Simulation summary

compound, symmetry, case, functional, remark, result, measured
TaCoGe2Si2, R3m, -, WC, -, density of states within about 0.2 eV of the Fermi level 0.369 states/eV per atom, -
In2GaAs2Sb, Cm, "biaxial ε_∥ = +0.8%, (100) plane", r2SCAN, -, "energy relative to the unstrained cell 1.246 meV/atom; mean in-plane stress, positive in tension 0.895 GPa", -
ZrTiH2, Pm, -, PBE, -, energy of formation -0.36 eV/atom, -
Ho9V4B, Cmcm, -, PBE, -, lattice constant a 9.034 Å; lattice constant b 15.75 Å; lattice constant c 9.418 Å, -
LiICl2, R-3m, -, PBE, -, mean electron mass 1.89 m_e, -
YTaO4, Cmmm, -, WC, -, calculated smallest direct gap 2.728 eV, "YTaO4 (C2/c): optical gap = 5.0 eV (single crystal, absorption edge from Tauc plots of polarized transmittance)"
B4 MgO, -, -, SevenNet-0 (machine-learned potential), -, energy of formation -2.65 eV/atom, "MgO (phase not stated): formation enthalpy = -3.1181 eV/atom (298 K, macrocrystalline)"
FeF2, P4_2/mnm, -, PBEsol, -, density 4.389 g/cm³; mean distance to the nearest neighbour 2.023 Å; lattice constant a 5.034 Å; lattice constant c 2.802 Å; mean distance from the Fe site to its 6 nearest neighbours 2.061 Å, "density = 4.28 g/cm³ (rutile), a = 4.69, c = 3.309 Å (tetragonal)"
TiSiO4, P6_3mc, -, rigid-ion Morse (force field), without LO-TO splitting, top optical phonon 1058 cm-1, -
chalcopyrite AgGaS2, I-42d, "biaxial ε_∥ = +2%, (001) plane", PBE, -, mean electron mass 0.14 m_e, -
B2 CoSi, -, in the unit cell of CoAl, PBEsol, -, bulk modulus 155 GPa, unstrained CoSi (P213): bulk modulus = 207 GPa
wolframite NiWO4, -, opposite spins on successive (100) layers, r2SCAN, -, calculated band gap 2.12 eV, "NiWO4 (P2/c): optical gap = 3.0 eV (from a Tauc plot that assumes an indirect gap, at room temperature, by optical absorption, on a platelet of compacted powder)"
HfZrSi2O8, I-4m2, sheared by +4.5% between the [110] and [001] axes, PET-OMat-S+D3(BJ) (machine-learned potential), -, energy relative to the unstrained cell 7.388 meV/atom; shear stress 4.808 GPa, -
tetragonal PbTiO3, P4mm, "biaxial ε_∥ = +2.4%, (001) plane", PBEsol, -, mean electronic relative permittivity 7.570; long-wavelength refractive index (mean over directions) 2.751, "unstrained PbTiO3 (P4mm): electronic permittivity = 6.25, refractive index = 2.668 (ceramic, at 633 nm, 300 K, ellipsometry)"
AgBiAsI, R3m, -, MACE-MPA-0+D3(BJ) (machine-learned potential), -, bulk modulus 39 GPa, -
B2 FeTi, -, -, WC, -, mean Fermi velocity 4.399 10⁵ m/s, -
ScB5N6, R32, at 1.5 GPa, PBE+D3(BJ), -, calculated smallest direct gap 2.528 eV, -
Co2Pd, P-3m1, -, SCAN, -, net moment 1.32 μB/atom, -
Sn2GeSiO8, Cmmm, under uniaxial strain of +1.5% in the [010] direction, PBEsol, -, lattice constant a 6.372 Å; lattice constant b 6.589 Å; lattice constant c 5.998 Å; density 6.148 g/cm³; mean distance to the nearest neighbour 1.868 Å; shortest distance from Sn to its first shell of neighbours 2.020 Å, -
VWSe2Te2, P-6m2, in the unit cell of TaWSe2Te2, LDA, -, calculated band gap 0.00 eV, -
Li2ZnCoF7, Imma, -, PBE+U, -, lattice constant a 7.455 Å; lattice constant b 10.27 Å; lattice constant c 6.826 Å, -
cubic CsPbCl3, -, -, PBEsol, -, calculated smallest direct gap 2.075 eV, -
wurtzite MgTe, P6_3mc, -, PBE+D3(BJ), -, volume 32.9 Å³/atom, volume = 33.00 Å³/atom (diffraction)
Ti3VSi4, Pm, -, r2SCAN, -, density 4.453 g/cm³; mean distance to the nearest neighbour 2.455 Å; lattice constant a 4.940 Å; lattice constant b 3.623 Å; lattice constant c 6.394 Å; β of the conventional cell 90.70 °, -